DFT results

Calculations on aluminum substituting for tin (next to 3 S and 3 Se) in Sn₂S₂SeTe (No. 156) (substitution level 1/8) with PBE+D3(BJ) yield a density of states within about 0.4 eV of the Fermi energy of 0.273 states/eV per atom.
Calculations on nitrogen substituting for oxygen (site 1 of 2) in ScCu₂InO₄ (No. 12) (-0.75% biaxial strain in the (001) plane (indexed on the ordered cell), 1 in 16) with PBE yield a total spin magnetic moment of the cell of 1 μ_B and a maximum local spin moment of 0.206 μ_B.
With WC, we obtain for a (110)-oriented chalcopyrite CuGaSe₂ surface (No. 122) (slab thickness = 11.9 Å) a surface energy γ of 0.46 J m⁻².
With PBE+D3(BJ), we obtain for a neutral Sn vacancy (site 1 of 3) in Sn3S5Se (P3m1) (36-atom cell, from the pure elements) (remark: doubtful) an energy of formation of 3.70 eV.
With PBEsol, we obtain for phosphorus substituting for arsenic in InAs (No. 119) (doped at 1 in 16, biaxially strained by -3% in the (001) plane) an a-axis length of 4.175 Å, a cell parameter along the c axis of 6.262 Å, a mean dopant–neighbour distance over the 4 closest atoms of 2.545 Å and a volume change per atom of -0.440 %.
Calculations on Si8C7Ge (Pm) with r²SCAN yield a density of states within about 0.4 eV of the Fermi energy of 0.066 states/eV per atom.
With PBEsol, we obtain for a (010) thin film of HfWO₄ (film thickness ca. 10 Å, Miller indices {110} in the underlying tetragonal lattice, S substitution at the outermost O positions) a density of states within about 0.2 eV of the Fermi energy of 0.584 states/eV per atom.
Calculations on TiMo₃C₂N₂ (No. 156) with HSEsol yield a net magnetic moment μ of 0.10 μ_B/atom.
With MACE-MPA-0 (machine-learned potential), we obtain for MgGeO₃ (No. 12) a V/N of 11.0 Å³ per atom. In experiments on MgGeO3 (C2/c), the volume is 10.88 Å³/atom (293 K, diffraction).
With PBE, we obtain for a (112̄0)-oriented InGaSb₂ surface (No. 156) (slab thickness = 4.5 Å) a mean nearest-neighbour distance of 2.690 Å, a z_max − z_min of the slab's atomic positions of 3.057 Å and a closest atom–atom distance of 2.645 Å.
Calculations on a (101̄0)-oriented wurtzite CdSe surface (No. 186) (slab thickness = 7.4 Å) with HSEsol yield an EA of 4.00 eV. As measured, CdSe (wurtzite, P63mc) has an electron affinity of 4.95 eV (300 K).
Calculations on a neutral missing indium atom (site 1 of 4) in In₄AlSb₅ (No. 8) (30-atom supercell) with r2SCAN+D4 (remark: doubtful: the moment doesn't fit the electron count, so bands are partly filled on this k-mesh) yield a total spin magnetic moment of the cell of 0.731 μ_B and a maximum local spin moment of 0.055 μ_B.